GaZrBr5 (space group No. 15)
functional: r2SCAN
r2SCAN Eg w/o SOC: 2.10 eV

KVO3 (space group No. 57)
functional: r2SCAN
r2SCAN Eg w/o SOC: 3.42 eV
measured: band gap 3.1 eV (powder, 295 K, diffuse reflectance)

RaHAt (space group P4/nmm)
functional: r2SCAN
r2SCAN Eg w/o SOC: 3.28 eV

C7H15NO10Zn (space group No. 2)
functional: r2SCAN
r2SCAN Eg w/o SOC: 3.40 eV

K3NpO4(OH)2·2H2O (space group P21/c)
functional: r2SCAN
r2SCAN Eg w/o SOC: 1.81 eV

KLiAgCl3 (space group No. 11)
functional: r2SCAN
r2SCAN Eg w/o SOC: 3.39 eV

K2SrP4O12 (space group I-4)
functional: r2SCAN
r2SCAN Eg w/o SOC: 6.55 eV

Rb5O2Br (space group No. 63)
functional: r2SCAN
r2SCAN Eg w/o SOC: 0.92 eV

NaTl2ScCl6 (space group P21/c)
functional: r2SCAN
r2SCAN Eg w/o SOC: 3.83 eV

Mo3Se4S2 (space group No. 156)
functional: r2SCAN
r2SCAN Eg w/o SOC: 0.55 eV

Mg(H2PO4)2·2H2O (space group P21/c)
functional: r2SCAN
r2SCAN Eg w/o SOC: 6.41 eV

C9H12N4O (space group P-1)
functional: r2SCAN
r2SCAN Eg w/o SOC: 3.86 eV